Within LDA, the (010) surface of Si2GeN4 in P21/m (5.9 Å film) is found to have a specific surface energy of 2.76 J m⁻².
Within PBE+D3(BJ), a 2D sheet of O1-cobalt dioxide in P-3m1 (thickness of 2 layers) is found to have a mean distance to the closest neighbouring atom of 1.877 angstrom, a height difference Δz between the highest and lowest atoms of 6.332 angstrom and an average interlayer spacing of 4.446 angstrom.
Within PBEsol, a CaF2-type platinum dialuminide(111) slab (thickness t = 10.2 Å) is found to have a specific surface energy of 1.30 J m⁻².
A 2D sheet of Hf1 Se4 V1 in C2/m (thickness of 2 layers) was studied in PBEsol, where its E_vac − EF equals 5.40 eV.
The (100) surface of Ga2AlAsSb2 in I-4m2 (8.0 Å film) was studied in PBEsol, where its specific surface energy equals 0.54 J m⁻².
Within PBE, the (11-20) surface of Pb3C2Ge in P3m1 (8.0 Å film) (remark: doubtful: the gap is so narrow that the bands may be crossed or inverted) is found to have a theoretical minimum direct energy gap of 0.165 eV.
The neutral nitrogen vacancy (site 3 of 4) in C1 N4 Nb3 Zr2 in Cm (relative to the pure elements, supercell of 30 atoms) was studied in vdW-DF2 (remark: doubtful: it includes the strain energy of another functional's geometry), where its energy of formation equals 2.54 eV.
Measurements on MnO2 (P42/mnm) find a volume of 9.21 Å³/atom (diffraction). beta-manganese dioxide in P4₂/mnm was studied in SevenNet-0 (machine-learned potential) (remark: not the ground state), where its mean atomic volume equals 9.7 Å3/atom.
Within PW91, the (100) facet of indium bismuthide (InBi) in P4/nmm (thickness t = 7.4 Å) (remark: doubtful: it includes the strain energy of another functional's geometry) is found to have a specific surface energy of 0.36 J m⁻².
C2 Ti1 V1 in R-3m was studied in LDA (remark: doubtful: it includes the strain energy of another functional's geometry), where its formation energy equals -0.78 eV per atom.
Within PBEsol, a C1 Ge1 Si2(11-20) slab in R3m (thickness t = 10.0 Å) (remark: doubtful) is found to have an electronic density of states near the Fermi level (within about 0.2 eV) of 0.337 states/eV per atom.
Within PBE, a substitutional cobalt impurity at the silicon site in Ge1 Ni2 Si1 in Pmc2₁ (x_Co = 12.5%) is found to have an electronic density of states near the Fermi level (within about 0.4 eV) of 0.388 states/eV per atom, a spin polarization around the Fermi energy of -21.00 %, a cell spin magnetic moment of 2.014 Bohr magnetons and a maximum local spin moment of 1.729 Bohr magnetons.
A substitutional cadmium impurity at the indium site (site 2 of 2) in Ga1 In2 P3 in P3m1 (1 out of 8) was studied in WC (remark: doubtful: it includes the strain energy of another functional's geometry), where its substitution energy equals 0.91 eV.
Within r2SCAN, potassium germanium iodide (KGeI₃) in R3m is found to have a highest Γ-point phonon frequency of the simulation cell of 175.5 cm-1.
Mg5 S4 Te1 in R-3m was studied in PBEsol, where its mean atomic volume equals 18.9 Å3/atom.
Within PBEsol, Ga substituting for Zn (site 1 of 3) in Mg2CdZn3O6 in P3m1 (8.33% Ga) is found to have a lattice constant a of 3.052 angstrom, a unit cell dimension c of 15.12 angstrom, an average distance from the impurity site to the 6 nearest atoms of 2.049 angstrom and a change in average atomic volume of 0.650 %.
Within PET-OMat-S (machine-learned potential), a neutral hydrogen interstitial in Mo1 N2 V1 in P-3m1 (relative to the pure elements, supercell of 36 atoms) is found to have an energy of formation of 1.97 eV.
Within PBEsol, a trirutile magnesium tantalate(001) slab (thickness t = 9.2 Å) is found to have an E_vac − E_VBM of 7.56 eV.
Within PET-OMAD-S (machine-learned potential), Cd4ZnSe3S2 in Cm is found to have a formation energy of -0.61 eV per atom.
Within PBE, the neutral tin vacancy in silver tin diselenide (AgSnSe₂) in R-3m (28-atom simulation cell) is found to have an average displacement of first-nearest-neighbor atoms away from the defect site of 0.150 angstrom and a greatest distance moved by any host atom of 0.171 angstrom.
Within PBE, Al3 Ga2 In1 N6 in P1 is found to have a theoretical largest gap near EF of 1.710 eV and a theoretical HOMO-LUMO energy gap ΔEHL of 1.710 eV.
Al1 Co2 Cu2 in I4/mmm was studied in PBEsol (remark: doubtful: it includes the strain energy of another functional's geometry), where its formation energy equals -0.04 eV per atom.
a C1 Ge4 Si5(11-20) slab in R3m (thickness t = 7.5 Å) was studied in PBEsol, where its E_vac − EF equals 4.83 eV.
Co3 Ni3 Pt2 in P4mm was studied in PBEsol, where its electronic density of states near the Fermi level (within about 0.4 eV) equals 1.239 states/eV per atom, its spin polarization around the Fermi energy equals -49.80 % and its maximum local spin moment equals 1.765 Bohr magnetons.